DFT results

* InSbSe4 (C2/m): rVV10 cell volume per atom 27.1 Å3/atom
* tetragonal LaBi2O4Cl (P4/mmm), +1% biaxial strain parallel to (001), zero out-of-plane strain: r²SCAN directionally averaged hole effective mass (harmonic mean) 1.105 m_0, median energy of optical excitations 6.601 eV, energy relative to the unstrained structure 2.242 meV atom⁻¹, average in-plane normal stress (+ tensile, − compressive) 2.295 GPa
* TaW2Cu (Fm-3m): r²SCAN (remark: doubtful) average Fermi velocity 2.292 10⁵ m/s
* orthorhombic BeMg2SeTe2 (Imm2), +1.2% isotropic strain within the (010) plane: r²SCAN absorption edge at α = 10 μm⁻¹ 3.999 eV, reflectance at 589 nm 18.75 %, real refractive index (589 nm) 2.528, 589 nm extinction coefficient 0.000, real refractive index (193 nm) 1.978, 193 nm extinction coefficient 2.390
* NbMo3SSe7 (Pm): r2SCAN+D3(BJ) electronic DOS in a window of about ±0.4 eV centered on the Fermi energy 0.324 states/eV per atom
* tetragonal CaZrNb2O8 (I-4m2), [110]–[001] shear strain: +3%: r²SCAN median energy of optical excitations 8.091 eV, energy relative to the unstrained structure 0.930 meV atom⁻¹, shear stress σs 0.734 GPa
* tetragonal CuAlSiTe4 (I-4): HSE06 bulk modulus B 33 GPa
* LaRu2Zn2C (P4/mmm): r²SCAN electronic DOS in a window of about ±0.2 eV centered on the Fermi energy 0.456 states/eV per atom, isotropic shear modulus μ (Hill approximation) 90.95 GPa, Young's modulus E in the Hill approximation 228.6 GPa, C11 339.4 GPa, C12 103.7 GPa, C13 80.51 GPa
* cubic Sr2CdSeO6 (Fm-3m), at the lattice parameters of Ba2CdSeO6: HSE06 calculated band-gap energy 1.73 eV
* Y3NiZn2Al3 (P-62m): r²SCAN cell volume per atom 19.5 Å3/atom
* trigonal CsRbSnF6 (P312): PBEsol+D3(BJ) (remark: doubtful: it relaxed to a cell whose proportions differ from the given one's by over 8%) ΔEf -2.93 eV per atom
* YCu2GeP (I4mm): r²SCAN cell volume per atom 15.9 Å3/atom
* hcp Ar: HSE06+D3 length of lattice vector a 3.916 Å, lattice parameter c 6.397 Å, ρ 1.562 g cm⁻³, average nearest-neighbor distance ⟨dNN⟩ 3.916 Å, shortest interatomic distance involving Ar 3.916 Å [experiment: a = 3.76, c = 6.141 Å (β (hcp, Mg type)); Ar (fcc, Fm-3m): density 1.771 g/cm³ (0 K)]
* Mn2SeTe (Pmmn): PET-OMat-S (machine-learned potential) (remark: not the ground state) cell volume per atom 21.8 Å3/atom
* Hf2CrMn3 (R-3m): r²SCAN (remark: doubtful) calculated band-gap energy 0.00 eV
* tetragonal InVO4 (I41/a), [100]–[001] shear strain: +1.5%: r²SCAN energy relative to the unstrained structure 0.273 meV atom⁻¹, shear stress σs 0.515 GPa
* rhombohedral V3Mn4Si (R-3m), +2% strain applied along the [1-100] axis: PET-OMat-S (machine-learned potential) energy relative to the unstrained structure 3.997 meV atom⁻¹, axial stress under uniaxial loading (tensile positive) 5.450 GPa
* orthorhombic WPt6Ti5 (Cmmm): HSE06 electronic DOS in a window of about ±0.4 eV centered on the Fermi energy 0.607 states/eV per atom
* trigonal Ga3B3As4Bi2 (P3m1), +4.5% strain applied along the [11-20] axis: PET-OMAD-S (machine-learned potential) energy relative to the unstrained structure 13.21 meV atom⁻¹, axial stress under uniaxial loading (tensile positive) 4.524 GPa
* tetragonal AlGeTaO6 (P42nm), +1% strain applied along the [001] axis: BEEF-vdW calculated band-gap energy 2.17 eV
* karrooite (MgTi2O5) (Cmcm), +0.8% biaxial strain in the (010) plane: r²SCAN largest O–ligand distance in the first coordination shell 2.204 Å, ε⊥ (normal to the (010) plane) -0.664 %
* monoclinic As2SeS2O2 (C2/c): rev-vdW-DF2 cell volume per atom 18.7 Å3/atom
* monoclinic SnTiBr6 (C2/m), at the lattice parameters of SnZrBr6: rev-vdW-DF2 isotropic shear modulus μ (Hill approximation) 7.84 GPa, Young's modulus E in the Hill approximation 19.38 GPa, ν_VRH 0.236
* hexagonal ScP (P63/mmc): HSE06 cell volume per atom 19.3 Å3/atom [experiment: ScP (Fm-3m): volume 18.74 Å³/atom (diffraction)]